PbMnF6 (R-3m) was studied in r²SCAN+U, where its volume per atom equals 12.7 Å³/atom.
LaMoO4 (P-1) was studied in r²SCAN, where its volume per atom equals 13.7 Å³/atom.
Tm2CO (R-3m) was studied in r²SCAN, where its volume per atom equals 14.3 Å³/atom.
Ca2Ni5O8 (Immm) was studied in PBE+U, where its volume per atom equals 11.0 Å³/atom.
Within PBE0, LiTl2InF6 (Fm-3m) is found to have a volume per atom of 15.3 Å³/atom.
Within r²SCAN+rVV10, NiMnN (P4/mmm) is found to have a volume per atom of 10.1 Å³/atom.
Within r²SCAN, CrNiRh (Cmmm) is found to have a volume per atom of 12.6 Å³/atom.
Bi2O3 (P42/mnm) was studied in r²SCAN+rVV10, where its volume per atom equals 16.3 Å³/atom. In the lab, Bi2O3 (P-421c) shows a volume of 16.91 Å³/atom (diffraction).
Within r²SCAN+U, Na2LiFeF6 (Fm-3m) is found to have a volume per atom of 11.6 Å³/atom.
GdAu2 (Fddd) was studied in r²SCAN, where its volume per atom equals 21.9 Å³/atom.
Within r²SCAN, TlNb(CN)3 (P-3m1) is found to have a volume per atom of 18.3 Å³/atom.
Within r²SCAN+U, CoB2O4 (Imm2) is found to have a volume per atom of 8.4 Å³/atom.
Within r²SCAN, vanadium pentoxide (V2O5) (C2/m) is found to have a volume per atom of 13.1 Å³/atom. Measurements on V2O5 (Pmmn) find a volume of 12.91 Å³/atom (diffraction).
Within r²SCAN+U, Ra2Fe2O5 (I4/mmm) is found to have a volume per atom of 15.3 Å³/atom.
Within r²SCAN, NiSn (P63/mmc) is found to have a volume per atom of 17.0 Å³/atom. When it is measured, the volume is 18.18 Å³/atom (diffraction).
Within r²SCAN, ScZrAu2Si2 (P-6m2) is found to have a volume per atom of 17.5 Å³/atom.
Within GGA-PBE, V5SiB2 (I4/mcm) is found to have a volume per atom of 11.2 Å³/atom. In experiments on it, the volume is 11.38 Å³/atom (diffraction).
Within GGA-PBE, C15 NbBe2 is found to have a volume per atom of 11.6 Å³/atom.
Within r²SCAN+rVV10, Pb2Mn3Ge2O12 (R-3) is found to have a volume per atom of 13.7 Å³/atom.
BeCrF6 (R-3) was studied in r²SCAN+U, where its volume per atom equals 9.9 Å³/atom.
Ni6GaSi2 (P-62m) was studied in r²SCAN, where its volume per atom equals 10.9 Å³/atom.
NaMgSb (P4/nmm) was studied in HSEsol, where its volume per atom equals 27.0 Å³/atom. Experiment gives it a volume of 27.57 Å³/atom (diffraction).
MgFeO2 (Cmc21) was studied in r²SCAN+U, where its volume per atom equals 9.9 Å³/atom.
N4S4O3 (Fmm2) was studied in r²SCAN+D4, where its volume per atom equals 16.9 Å³/atom. Experimentally, N4S4O3 (P21/c) has a volume of 16.30 Å³/atom (diffraction).